At the SOGGA level, AlAu₆Ga₂Sr₃Zn₃ (F222) shows a density of states within about 0.4 eV of the Fermi level of 0.457 states/eV per atom.

At the DFT (r2SCAN) level, As₄LaSc₃Se₄ (Pm) shows a volume of 21.4 Å³/atom.

According to r²SCAN+D3(BJ), SbSeBr (P3m1) (P3m1 order with 25% unlike pairs) has a calculated band gap of 0.00 eV. As measured, SbSeBr (Pnma) has a band gap of 1.92 eV (single crystal, photoconductivity spectrum).

At the DFT (r2SCAN) level, C₂Hf₄InSb (P-6m2) (pressurized to 2.5 GPa) shows a change in volume of -1.622 %.

According to SevenNet-0+D3(BJ) (machine-learned potential), C₁₈H₁₄N₂O₂Se₂ (P2₁/c) has a bulk modulus of 18 GPa.

According to DFT (r2SCAN), C12H30I4N2 (C2/m) has a lattice constant a of 26.05 Å, a density of 2.031 g/cm³, a mean distance to the nearest neighbour of 1.264 Å, a β of the conventional cell of 96.48 °, a shortest distance from N to its first shell of neighbours of 1.495 Å and a longest distance from N to its first shell of neighbours of 1.514 Å. In the lab, it shows a = 25.963, b = 7.559, c = 5.826 Å (single crystal, 295 K, single-crystal X-ray diffraction, on the paper's own axes).

According to DFT (r2SCAN), AuH₆LiRb₂ (I4/mmm) has a formation energy of -0.22 eV/atom.

At the hybrid DFT (HSE06) level, Ca2LaLuCu2Se6 (Pm) shows a volume of 24.8 Å³/atom.

At the DFT (r2SCAN) level, In₅Ni₂Zr (I4/mmm) (remark: doubtful: it includes the strain energy of another functional's geometry) shows a formation energy of -0.24 eV/atom.

According to DFT (r2SCAN), Au₂O₂Sr (I4₁/amd) has a formation energy of -1.26 eV/atom.

According to PET-MAD-S 1.6 (machine-learned potential), BaHg₂Sb₂Sr (P-3m1) has a formation energy of -0.75 eV/atom.

According to DFT (PBEsol), W7Co6 (R-3m) (-2.4% biaxial strain in the (10-10) plane) has a density of states within about 0.4 eV of the Fermi level of 0.848 states/eV per atom, an energy relative to the unstrained cell of 25.67 meV/atom and a mean in-plane stress, positive in tension of -14.68 GPa.

At the DFT (r2SCAN) level, Cd3Zn2Se3Te2 (Cm) (-0.75% uniaxial strain along [100]) (remark: doubtful) shows a hole mass (harmonic mean over directions) of 0.445 m_e.

At the DFT (r2SCAN) level, Au2In2Bi (P3m1) shows a formation energy of -0.04 eV/atom.

At the PET-MAD-S 1.6 (machine-learned potential) level, GeSc₄SnTe₈ (R3m) shows a bulk modulus of 41 GPa.

At the optB88-vdW level, Pd₂Sn (Cmc2₁) shows a density of states within about 0.4 eV of the Fermi level of 0.415 states/eV per atom.